DFT results

At the hybrid DFT (HSE06) level, AuGeTaO5 (C2/c) shows a calculated band gap of 2.9 eV. At the DFT (PBEsol) level, Ni2VPO7 (Cm) shows a calculated band gap of 0.7 eV. According to evGW0@r2SCAN, Ba3MgTa2O9 (P-3m1) has a calculated band gap of 5.4 eV. At the optB88-vdW level, RuAsP (Pmn2_1) (+2% isotropic strain within the (001) plane) shows a calculated band gap of 0.4 eV. Experimentally, unstrained RuAsP (phase not stated) has a band gap of 0.8 eV. According to HISS+SOC, ScZrRu2 (P4/mmm) has a calculated band gap of 0.0 eV. At the SCAN level, ordered ZnGeP1.5Sb0.5 (C2) shows a calculated band gap of 0.9 eV. According to mTASK, BSe (P-3m1) has a calculated band gap of 3.0 eV. According to HSEsol, CaSnPbTe3 (Imm2) has a calculated band gap of 1.2 eV. At the HISS level, RbYIn2Br6 (R3) shows a calculated band gap of 4.0 eV. According to DD-PBE0, ordered AuSeBr0.75Cl0.25 (P1) has a calculated band gap of 1.1 eV. According to r2SCAN+D3(BJ), HfVI6 (C2/m) (+1.5% (0001) biaxial strain, out-of-plane dimension fixed) has a calculated band gap of 1.5 eV. According to r2SCAN-L, AuIrS2 (R-3m) ([0001] axis strained uniaxially by +1%) has a calculated band gap of 1.1 eV. At the r2SCANh level, Cs2PdTe2 (Immm) shows a calculated band gap of 1.4 eV. According to DFT (PBEsol), InGa2P3 (P3m1) (+1.6% (0001) biaxial strain, out-of-plane dimension fixed) has a calculated band gap of 0.8 eV. According to vdW-DF-cx, Ti4Ru4C3N (I4mm) has a calculated band gap of 0.0 eV. According to HSE06+D3, CuAgB2O4 (C2) has a calculated band gap of 3.5 eV. At the HSE12 level, Mg3Zn3S4Se2 (P4mm) (at the lattice parameters of Mg3Cd3S4Se2) shows a calculated band gap of 1.5 eV. According to hybrid DFT (HSE06), LiAgTe (P-6m2) has a calculated band gap of 0.6 eV. According to MN12-SX, Au3InSb2 (I4/mmm) has a calculated band gap of 0.0 eV. At the r2SCAN-L level, FeSi-type PtAl ([111] axis strained uniaxially by +3.6%) shows a calculated band gap of 0.0 eV. In experiments on unstrained PtAl (cubic chiral B20 (FeSi type), P213), the band gap is 0 eV (metallic, no gap). According to DFT (PBEsol), ordered KAuSe0.75S0.25 (Pm) has a calculated band gap of 1.9 eV. At the DFT (PBEsol) level, Nb2CuSn (P4/mmm) shows a calculated band gap of 0.0 eV. According to LAK, ScGa2N3 (Immm) (on the lattice of ScIn2N3) has a calculated band gap of 0.7 eV. At the hybrid DFT (HSE06) level, Mn3Co (Pm-3m) (on the lattice of Mn3Ir) shows a calculated band gap of 0.0 eV. According to hybrid DFT (HSE06), ordered Sc0.75In0.25N (Pm-3m) (at 6 GPa) has a calculated band gap of 1.4 eV. According to DFT (LDA), ordered Sn1.25Si0.75Pb (P3m1) has a calculated band gap of 0.0 eV. At the HSE12s level, AlPt2Zn2Ga2 (R-3m) (at the lattice parameters of MgPt2Zn2Ga2) shows a calculated band gap of 0.0 eV. According to DFT (r2SCAN), Mo6As5P (P-62m) has a calculated band gap of 0.0 eV. At the DFT (PBEsol) level, CuSi (Immm) (at 10 GPa) shows a calculated band gap of 0.0 eV. According to DFT (LDA), GaAlB2P4 (Amm2) has a calculated band gap of 0.5 eV. At the r2SCAN+rVV10 level, ordered Al0.5In0.5SiS3 (Cm) (uniaxial [100] strain of +2.4%, laterally clamped) shows a calculated band gap of 1.4 eV. At the evGW@r2SCAN level, SrLa2S2F4 (I4/mmm) shows a calculated band gap of 4.4 eV.